First-principles data

orthorhombic Cu₂Mg₂CsAs₃ (space group Pmmm), under 0.5 GPa pressure
functional: r2SCAN meta-GGA
volume: 23 Å³ per atom

orthorhombic PbCsI₃ (space group Cmcm), +1.6% isotropic strain within the (001) plane
functional: WC
volume: 45 Å³ per atom
experiment: unstrained PbCsI3 (Pnma): volume = 44.51 Å³/atom (295 K, diffraction)

triclinic Zn₃P₂O₈ (space group P1̄), uniaxial strain ε = -1.5% along [010]
functional: HSE06 hybrid DFT
volume: 11 Å³ per atom
experiment: unstrained Zn3P2O8 (C2/c): volume = 12.80 Å³/atom (diffraction)

Co3AgCu4 (space group Cm)
functional: PET-OMat-S (machine-learned potential)
volume: 12 Å³ per atom

trigonal MoTiNbS₆ (space group P3m1), -2% isotropic strain within the (0001) plane
functional: rVV10
volume: 19 Å³ per atom

Ta2PtAl3 (space group R-3m)
functional: r2SCAN+SOC
volume: 15 Å³ per atom

ScSi2 (space group Cmcm)
functional: r2SCAN-L
volume: 17 Å³ per atom
experiment: ScSi2 (P6/mmm): volume = 14.97 Å³/atom (diffraction)

tetragonal IrSc₂Mg (space group P4/mmm)
functional: r2SCAN meta-GGA
volume: 20 Å³ per atom

tetragonal Fe₂MnTa₃ (space group P4/mmm)
functional: DFT (PBEsol)
volume: 14 Å³ per atom

orthorhombic AsS (space group Cmc2₁), under 4.5 GPa pressure
functional: rev-vdW-DF2
volume: 19 Å³ per atom
experiment: AsS (P21/c) at ambient pressure: volume = 24.91 Å³/atom (296 K, diffraction)

rhombohedral Ta₄Ge₃P (space group R3̄m)
functional: PET-MAD-S 1.6 (machine-learned potential)
volume: 17 Å³ per atom

monoclinic CuSO₄ (space group C2/c)
functional: r2SCAN meta-GGA
volume: 13 Å³ per atom
experiment: CuSO4 (Pnma): volume = 11.30 Å³/atom (diffraction)